DFT results

PBE0 run on ZnReF6 (R-3) (remark: doubtful) finished: calculated largest gap near EF = 4.850 eV
HSE06 run on O1 Zn1 (P3m1, no. 156), point defect Al_Zn (site 6 of 6), 1 in 18 finished: calculated largest gap near EF = 1.869 eV, calculated HOMO-LUMO energy gap ΔEHL = 0.000 eV; vs measured: undoped O1 Zn1 (P63mc): band gap 3.3 eV (298 K)
HISS run on Hf1 O7 Si2 V1 (C2, no. 5) finished: calculated largest gap near EF = 4.461 eV, calculated HOMO-LUMO energy gap ΔEHL = 4.461 eV, largest atomic spin magnetic moment = 2.460 μB
r2SCAN0 run on InGa7Se5S3 (P3m1) finished: calculated largest gap near EF = 2.795 eV, calculated HOMO-LUMO energy gap ΔEHL = 2.795 eV
HSE06 run on ordered AlP0.75As0.125Sb0.125 (Amm2, no. 38), point defect Sb_i×, 32-atom cell (remark: doubtful: the cell, or its vacuum, may be too small for this result) finished: calculated largest gap near EF = 0.686 eV
r2SCAN run on Ge3 N4 (I41/amd, no. 141), point defect Ru_Ge (6-fold site), 1 in 12 finished: calculated largest gap near EF = 0.767 eV, calculated HOMO-LUMO energy gap ΔEHL = 0.767 eV
HSE06 run on Pd1 S4 Zr2 (I41/amd, no. 141), point defect V_S×, 28-atom cell finished: calculated largest gap near EF = 0.419 eV, calculated HOMO-LUMO energy gap ΔEHL = 0.000 eV
r2SCAN+D3(BJ) run on CuCNS (P63mc), Be substituting for Cu, 1 in 8 (remark: doubtful: the moment doesn't fit the electron count, so bands are partly filled on this k-mesh) finished: calculated largest gap near EF = 1.817 eV, calculated HOMO-LUMO energy gap ΔEHL = 0.000 eV; vs measured: undoped CuCNS (P63mc): band gap 3.6 eV
HSE06 run on Sr3HfGe2O9 (P-3m1), Ga substituting for Ge, 1 in 6 finished: calculated largest gap near EF = 4.530 eV, calculated HOMO-LUMO energy gap ΔEHL = 0.000 eV
PBEsol run on alpha-Ga2O3 (R-3c, no. 167), point defect Be_Ga, 1 in 16 finished: calculated largest gap near EF = 2.762 eV, calculated HOMO-LUMO energy gap ΔEHL = 0.000 eV; vs measured: undoped Ga2O3 (α, corundum, R-3c): band gap 5.1 eV
r2SCAN run on Cu1 K1 O1 (I4/mmm, no. 139), point defect Tl_K, 1 in 12 finished: calculated largest gap near EF = 1.631 eV, calculated HOMO-LUMO energy gap ΔEHL = 1.631 eV
vdW-DF3-opt2 run on K2BaMo2O8 (R-3m), neutral O vacancy (2-fold site), 26-atom cell finished: calculated largest gap near EF = 2.271 eV, calculated HOMO-LUMO energy gap ΔEHL = 1.562 eV
DD-RSH-CAM run on H8 K1 N3 (C2221, no. 20), point defect C_N (3-fold site), 1 in 18 finished: calculated largest gap near EF = 5.281 eV, calculated HOMO-LUMO energy gap ΔEHL = 5.281 eV, total magnetization of the cell = 1 μB, largest atomic spin magnetic moment = 0.475 μB
HSE06 run on TlSbSe2 (P1), As substituting for Se (site 2 of 4), 1 in 24 finished: calculated largest gap near EF = 0.474 eV, calculated HOMO-LUMO energy gap ΔEHL = 0.452 eV, total magnetization of the cell = 1 μB, largest atomic spin magnetic moment = 0.423 μB; vs measured: undoped TlSbSe2 (monoclinic, P21): band gap 0.82 eV (single crystal)
LDA run on ZnIn2S2Se2 (P1) finished: calculated largest gap near EF = 1.024 eV, calculated HOMO-LUMO energy gap ΔEHL = 1.024 eV
HSE06 run on B3 N2 P1 (C222, no. 21), point defect V_P×, 72-atom cell finished: calculated largest gap near EF = 1.281 eV, calculated HOMO-LUMO energy gap ΔEHL = 1.062 eV, total magnetization of the cell = 1 μB, largest atomic spin magnetic moment = 0.117 μB